DFT results

| formula | space group | system | theory | remark | result | lab value |
|---|---|---|---|---|---|---|
| rock-salt MgS | Fm$\bar{3}$m | - | GGA-PBE | - | orientationally averaged effective hole mass (harmonic average) 0.496 m_e | - |
| ω-Zr | - | - | GGA-PBE | - | minimum optical phonon frequency ω$_{min}$ at the Γ point (imaginary modes negative) 62.87 cm-1 | - |
| rock-salt HfC | Fm$\bar{3}$m | - | r²SCAN | - | near-Fermi-level density of states (DOS, window half-width ≈ 0.4 eV) 0.128 states/eV per atom; direction-averaged Drude plasma frequency 3.675 eV; orientationally averaged ρλ figure of merit 27.95 10⁻¹⁶ Ω m² | - |
| B2 RhAl | Pm-3m | at 4.5 GPa | AM05 | - | cell volume per atom 12.8 A^3/atom | - |
| NbMoRuC | P-6m2 | - | PET-MAD-S 1.6 (machine-learned potential) | - | bulk elastic modulus 260 GPa | - |
| cubic Nb | Im$\bar{3}$m | -3% strain applied along the [110] axis | GGA-PBEsol | - | cell volume per atom 17.4 A^3/atom | unstrained Nb (Im-3m): volume 18.56 Å³/atom (diffraction) |
| Zr2Ir | I4/mcm | - | SevenNet-l3i5 (machine-learned potential) | - | cell volume per atom 20.4 A^3/atom | - |
| AgAlTe2 | I-42d | - | GGA-PBE | without LO-TO splitting | highest optical phonon frequency at Γ 302 cm-1 | - |